Computed values

Hg4Te3S in P-43m / Stillinger-Weber (force field) / transverse sound velocity v_t of the polycrystalline aggregate: 1.405 km s⁻¹ / Debye temperature from elastic wave velocities: 149.1 K
ScAuAg in I4mm / HISS / calculated VBM–CBM gap: 0.00 eV
MgScNi4 in F-43m / OFR2 / DOS within ~0.4 eV of E_F: 0.838 states/eV per atom
K2SF4Cl2 in I4/m / DFT-r2SCAN (remark: doubtful) / conduction-band effective mass: 1.26 m₀
GaBrI2 in C2/m, under 4.5 GPa / HSE06+D3 (remark: without LO-TO splitting) / highest optical phonon frequency at Γ: 301 cm⁻¹
orthorhombic nickel monogermanide / HISS / V/N: 12.9 Å³ per atom; vs experiment: volume 13.40 Å³/atom (diffraction)
LuZnGa2 in P4/mmm / DFT-PBEsol / room-temperature resistivity: 11.6 μΩ cm
BaSr2ZnSi2O8 in P-3m1 / DFT-PBEsol / V/N: 13.0 Å³ per atom
Lu3SeS2 in P-3m1 / PET-OMAD-S (machine-learned potential) / bulk modulus: 84 GPa
HfTiC in Pmn2_1 / r²SCAN+SOC / calculated VBM–CBM gap: 0.00 eV
BeOsSi in I4mm / DFT-HSE06 / formation enthalpy: -0.64 eV/atom
Mn3Sn in Fm-3m / MACE-MPA-0 (machine-learned potential) (remark: not the ground state) / formation enthalpy: 0.13 eV/atom